Calculations on intermetallic NiW3 in Fm-3m (using the TaW3 cell parameters) with PBEsol yield a calculated bandgap of 0.00 eV. Calculations on silver niobium oxide (Ag2Nb4O11) in C2/m with PBEsol yield an atomic volume of 13.5 Å³ per atom. In experiments on Ag2Nb4O11 (Cc), the volume is 12.12 Å³/atom (diffraction).